Experiment gives NiGe (Pnma) a volume of 13.40 Å³/atom (diffraction).
Task: estimate the DFT (r2SCAN) result for orthorhombic nickel germanide.
Answer: volume 13.3 Å³/atom

Task: estimate the DFT (r2SCAN) result for Li2BaSe2 in P-3m1.
Answer: volume 25.9 Å³/atom